[r²SCAN+rVV10] YN (yttrium nitride) [P63/mmc], initial space group P63/mmc: volume = 17.1 Å³ per atom; vs experimental value: YN (Fm-3m): volume = 14.65 Å³/atom (diffraction)